Computed values

r²SCAN run on W2GeSi3 (Cm), +2% uniaxial strain along [001] finished: longest distance from Si to its first shell of neighbours = 2.697 Å, mean transverse strain = -0.366 %
GFN1-xTB (tight binding) run on Sn₄Ge₃C (P-43m, #215) finished: volume = 24.0 Å³/atom
PET-OMAD-S (machine-learned potential) run on Ti₂SrBaO₆ (Amm2, #38), uniaxially strained by -1.5% along [010] finished: energy relative to the unstrained cell = 1.988 meV/atom, uniaxial stress, positive in tension = -3.411 GPa
MACE-MPA-0 (machine-learned potential) run on Zn₅CdS₅Se (P3m1, #156) finished: volume = 21.8 Å³/atom
GGA-PBE run on Au₂K₂GeSe₄ (Fddd, #70), cell parameters taken from K₂Ag₂GeSe₄ (remark: doubtful) finished: mean electronic relative permittivity = 6.659, long-wavelength refractive index (mean over directions) = 2.580
GGA-PBE run on AlCo₂Ti (P4/mmm, #123), uniaxially strained by -0.8% along [001] finished: density of states within about 0.2 eV of the Fermi level = 0.668 states/eV per atom, mean Fermi velocity = 2.913 10⁵ m/s
PBE+D3(BJ) run on SnVS₂Se₂ (P3m1, #156), biaxially strained by +1.5% in the (0001) plane finished: strain normal to the (0001) plane = -1.131 %
LDA (VWN) run on SnCuAg₂ (P2₁/m, #11), uniaxially strained by +1% along [001] finished: density of states within about 0.2 eV of the Fermi level = 0.249 states/eV per atom
PBE+D4 run on ZnSrAsF (P4/nmm, #129) finished: hole mass (harmonic mean over directions) = 0.348 m_e
GGA-PBEsol run on CuRh (P-6m2, #187) finished: density = 10.87 g/cm³, mean distance to the nearest neighbour = 2.614 Å, lattice constant a = 2.625 Å, lattice constant c = 4.261 Å, mean distance from the Rh site to its 12 nearest neighbours = 2.620 Å
PBE+U run on V₂BiTl₃O₈ (P-3m1, #164) finished: volume = 17.6 Å³/atom
PBE+D3(BJ) run on delafossite InCuO₂, biaxially strained by +1% in the (10-10) plane (remark: doubtful: the gap is so narrow that the bands may be inverted) finished: mean electron mass = 0.47 m_e
r²SCAN run on GeSiO₄ (P321, #150), biaxially strained by -1% in the (0001) plane finished: energy relative to the unstrained cell = 1.099 meV/atom, mean in-plane stress, positive in tension = -0.685 GPa
DFT-LDA run on PbMgS2 (R-3m) finished: energy of formation = -1.10 eV/atom
GGA-PBE run on BiPO4 (I41/amd) (remark: without LO-TO splitting) finished: top optical phonon = 970 cm-1; vs observed: BiPO4 (P21/c): highest zone-centre phonon 1076 cm⁻¹ (FTIR of powder)
GGA-PBE run on WO₃ (Im-3, #204), +3.6% [001]/[110] shear strain (remark: doubtful) finished: mean electron mass = 0.24 m_e; vs observed: unstrained WO3 (P21/c): electron mass 0.9 m_e (298 K, approximate value)
GGA-PBEsol run on Y₂MgGeO₆ (P4/mmm, #123), cell parameters taken from MgLa₂GeO₆ finished: mean distance to the nearest neighbour = 2.027 Å, mean distance from the Y site to its 12 nearest neighbours = 2.734 Å
GFN1-xTB (tight binding) run on MoWS₄ (Pm, #6) finished: hole mass (harmonic mean over directions) = 0.755 m_e
GGA-PBE run on ZnCdTe₂ (P3m1, #156) finished: mean electron mass = 0.08 m_e
r²SCAN+rVV10 run on Pd₅Ca (P6/mmm, #191) finished: volume = 17.6 Å³/atom; vs observed: volume 16.15 Å³/atom (diffraction)
GFN1-xTB (tight binding) run on AlB₅As₆ (Amm2, #38) finished: volume = 17.4 Å³/atom
r²SCAN run on Ta₂SrBa₃O₉ (P6₃/mmc, #194), -2.4% biaxial strain parallel to (10-10), zero out-of-plane strain finished: mean electron mass = 1.18 m_e
DFT-LDA run on Sb₃Al₃PAs₅ (P3m1, #156) finished: density of states within about 0.4 eV of the Fermi level = 0.191 states/eV per atom
PBE+D3(BJ) run on GaIn₃Te₂Se₂ (P3m1, #156) finished: shear modulus (Hill average) = 14.80 GPa, Young's modulus (Hill average) = 37.27 GPa, elastic constant C11 = 60.98 GPa, elastic constant C12 = 19.19 GPa, elastic constant C13 = 12.50 GPa
r²SCAN+rVV10 run on Sn₂Au₃Cu₃ (R-3m, #166) (remark: doubtful: it includes the strain energy of another functional's geometry) finished: energy of formation = 0.09 eV/atom
PBE+D3(BJ) run on W₄S₅Se₃ (Pm, #6), Pm-ordered, unlike-pair fraction 25% finished: volume = 18.3 Å³/atom
GGA-PBEsol run on BAs, free-standing 2D crystal finished: ionization energy = 4.96 eV
GGA-PBE run on InScN₂ (R-3m, #166), uniaxially strained by +2.4% along [1-100] finished: energy relative to the unstrained cell = 6.072 meV/atom, uniaxial stress, positive in tension = 6.569 GPa
r²SCAN run on Al₂YLaO₆ (I-42m, #121) finished: energy of formation = -3.66 eV/atom
GFN1-xTB (tight binding) run on SiGe5 (I-4m2), at 4.5 GPa finished: lowest optical phonon at the zone centre (negative if imaginary) = 50.95 cm⁻¹
DFT-LDA run on SrSnO2 (P21/m) finished: hole mass (harmonic mean over directions) = 3.143 m_e, shear modulus (Hill average) = 15.94 GPa, Young's modulus (Hill average) = 41.41 GPa, Poisson's ratio (Hill average) = 0.299, longitudinal speed of sound in a polycrystal = 3.235 km/s
GGA-PBE run on Fe₃Y₂Ge₅ (Ibam, #72) finished: lattice constant a = 9.665 Å, lattice constant b = 12.21 Å, lattice constant c = 5.581 Å